HSE06+D3(BJ) gives ordered InSbS1.5Se1.5 (R3m) a volume of 23.6 Å3/atom.
DFT-LDA predicts that Al1 Ba1 Ga2 Zn1 (I-4m2) has a volume of 20.9 Å3/atom.
MACE-MPA-0 (machine-learned potential) gives Sn6SiO8 (F-43m) a volume of 19.0 Å3/atom. Experiment gives Sn6SiO8 (P63mc) a volume of 18.77 Å³/atom (diffraction).
PET-MAD-S 1.6 (machine-learned potential) predicts that ordered TiW0.25Mo0.75C (R3m) has a volume of 12.5 Å3/atom.
AM05 predicts that C15 CaAl2 has a volume of 20.8 Å3/atom. Measurements on it find a volume of 21.49 Å³/atom (diffraction).
rVV10 gives Zr3MoS4Se2Te2 (P1) (remark: doubtful: it relaxed to a cell whose proportions differ from the given one's by over 8%) a volume of 24.5 Å3/atom.
r2SCAN meta-GGA gives Al1 Ga4 P6 Y1 (P3m1) a volume of 21.9 Å3/atom.
DFT (PBEsol) predicts that rock-salt strontium monoxide (+0.5% uniaxial strain along [110]) has a volume of 16.8 Å3/atom. Measurements on unstrained SrO (Fm-3m) find a volume of 17.18 Å³/atom (diffraction).
DFT (PBEsol) predicts that In3Ga2AlSb6 (Pmm2) has a volume of 31.7 Å3/atom.
DFT (PBEsol) gives P1 Sr1 Zn1 (C2/m) a volume of 22.9 Å3/atom.
BEEF-vdW predicts that Ag1 Al4 (R-3m) has a volume of 16.7 Å3/atom.
DFT-LDA predicts that Ir1 Pd1 Si1 (F-43m) has a volume of 14.5 Å3/atom.
DFT (PBEsol) predicts that ordered Sr0.25Ca0.75Ge (Cm) (-2% uniaxial strain along [100]) has a volume of 24.7 Å3/atom.
PET-OMAD-S (machine-learned potential) predicts that Ba1 Ru1 (P6_3/mmc) has a volume of 29.0 Å3/atom.
PET-OMat-S (machine-learned potential) gives Ce1 Cu1 Ge1 (P6_3/mmc) a volume of 20.6 Å3/atom. As measured, Ce1 Cu1 Ge1 (P63/mmc) has a volume of 21.15 Å³/atom (diffraction).
PET-MAD-S 1.6+D3(BJ) (machine-learned potential) gives β-plumbic oxide (P4_2/mnm) (+1% biaxial strain in the (110) plane) a volume of 14.3 Å3/atom. In experiments on unstrained PbO2 (P42/mnm), the volume is 13.88 Å³/atom (diffraction).
rSCAN predicts that B2 ruthenium monoaluminide (Pm-3m) has a volume of 13.3 Å3/atom. Experiment gives it a volume of 13.39 Å³/atom (diffraction).
OFR2 gives full-Heusler MnCo2Al (+2.4% biaxial strain in the (111) plane) a volume of 11.6 Å3/atom.
DFT (PBEsol) gives Ba1 S2 Se2 Tl2 (Cccm) a volume of 29.7 Å3/atom.
HSE03 predicts that WC-type molybdenum monocarbide has a volume of 10.1 Å3/atom.
sX-LDA gives 1T-tantalum(IV) selenide (+2% uniaxial strain along [1-100]) a volume of 21.2 Å3/atom. Measurements on unstrained TaSe2 (P63/mmc) find a volume of 21.67 Å³/atom (diffraction).
DFT (PBEsol) gives Ga1 Nb5 (P2/m) (-0.75% uniaxial strain along [100]) (remark: doubtful: it relaxed to a cell whose proportions differ from the given one's by over 8%) a volume of 17.0 Å3/atom.
HSEsol+SOC gives BaAgZn2Ga (Imm2) a volume of 22.2 Å3/atom.
SevenNet-0 (machine-learned potential) gives ordered Ba0.5Sr0.25Ca0.25Te (Cmmm) a volume of 39.9 Å3/atom.
HSE06 hybrid DFT predicts that Al4 As1 Bi3 (Pmm2) has a volume of 29.5 Å3/atom.
HSE06+D3(BJ) predicts that ordered SnZr0.5Ti0.5S2Se2 (C2/m) has a volume of 22.2 Å3/atom.
HSE06 hybrid DFT gives Ag1 O6 P3 (P2/m) a volume of 14.6 Å3/atom.
HISS+SOC predicts that ordered InP0.8Sb0.2 (Imm2) (-2.4% biaxial strain in the (100) plane) has a volume of 25.9 Å3/atom.
r2SCAN meta-GGA gives NiPtSn2 (P-3m1) a volume of 18.6 Å3/atom.
r2SCAN meta-GGA gives Mg4 O3 S2 Sr1 (Cm) a volume of 16.0 Å3/atom.
r2SCAN meta-GGA gives BaAg2TiF8 (P2/m) (at 4 GPa) a volume of 14.3 Å3/atom.
r²SCAN+rVV10 gives D022 NbNi3 a volume of 11.9 Å3/atom. Experiment gives it a volume of 12.14 Å³/atom (diffraction).